Calculated properties

r²SCAN+rVV10 gives ordered Ga0.75Al0.25N(011) (Pm) a surface energy per unit area of 2.23 J/m².
HSEsol gives PbMg3Cd8Te12 (P1) a calculated band gap E_g of 1.29 eV.
r2SCAN meta-GGA predicts that Cu6ZnO8 (Fm-3m) has a K_0 of 152 GPa.
r2SCAN meta-GGA predicts that Heusler Cu2TiIn(210) has a work function of 4.24 eV.
r2SCAN meta-GGA predicts that YAl2Si2 (P-3m1) has an atomic volume of 20.0 Å³/atom. Measurements on it find a volume of 20.06 Å³/atom (diffraction).
r²SCANh gives Zn16Ge8Si7BN32 (P1) (remark: the magnetic order is undecided) a net magnetic moment μ of 0.02 μ_B/atom.
HSE06 hybrid DFT predicts that Ag11CuV12F72 (C2/m) has a calculated band gap E_g of 0.06 eV.
r²SCAN+rVV10 gives Ag16Sn7TaTe16Se8 (Pm) an E_form of -0.15 eV/atom.
r2SCAN meta-GGA predicts that Mg6Ir (Cmcm) has a net magnetic moment μ of 0.00 μ_B/atom.
r2SCAN meta-GGA gives VGa (P4/mmm) an E_form of -0.30 eV/atom.
the study of doping limits (r²SCAN, against HSE06's band edges) predicts that Cu2CdGeTe2S2 (C2) has an n-type doping limit below the CBM of 0.41 eV, a p-type pinning level E_pin − E_VBM of 0.01 eV and a larger of the n-type and p-type doping limits of 0.41 eV.
r²SCAN+rVV10 predicts that La5AsS4 (C2/m) (remark: 100% if the elements aren't told apart) has a proportion of the equilibrium particle surface occupied by the dominant facet type of 67 %.